DFT results

formula  space group  case  method  computed minimum direct band gap [eV]  measured
half-Heusler TiPdGe  -  external pressure of 10 GPa  GW (G₀W₀@PBE)  2.032  -
K₃AuO  Pm-3m, no. 221  biaxially strained by -1.5% in the (001) plane  WC  0.511  -
BN  P-6m2, no. 187  biaxially strained by -1% in the (0001) plane  HSE06@PBE  5.919  BN (hexagonal (layered), P63/mmc): smallest direct gap = 6.42 eV (film, 300 K, photocurrent excitation spectroscopy)
zinc-blende AlAs  F-43m  -0.8% biaxial strain in the (110) plane  GW (G₀W₀@PBE)  2.773  unstrained AlAs (zinc blende, F-43m): smallest direct gap = 2.9 eV (photoresponse of surface barrier contact)
MgO  -  -  GW (G₀W₀@PBEsol)  7.236  band gap = 7.8 eV (direct)
rock-salt SrSe  Fm-3m, no. 225  -  LDA  2.496  smallest direct gap = 4.47 eV (NaCl type, single crystal, 2 K, direct gap at X point)
Ga₂BP₃  P3m1, no. 156  -  HSE06@PBE  1.748  -
rock-salt AgI  -  -  GW (G₀W₀@PBE)  3.318  AgI (wurtzite, P63mc): band gap = 2.8 eV (300 K)
ScGaAlN₃  P3m1, no. 156  -  GW (G₀W₀@PBE)  3.303  -
SrGaSiH  P3m1, no. 156  -  HSE06@PBE  1.698  -
Si  -  -  GFN1-xTB (tight binding)  1.199  smallest direct gap = 3.4 eV (300 K)
B₂AsSb  P-4m2, no. 115  -  PBE  0.894  -
zinc-blende CdTe  F-43m  -1% uniaxial strain along [111]  PBE0  2.105  unstrained CdTe (cubic, F-43m): band gap = 1.45 eV
Cs₂AgBiCl₆ double perovskite  Fm-3m, no. 225  -  HSE06@PBE  3.923  -
Na₂Se  Fm-3m, no. 225  at the lattice parameters of Na₂S  mBJ  4.558  -
MgAl2GeN4  I-4  on the lattice of MgGa2GeN4  PBEsol  2.669  -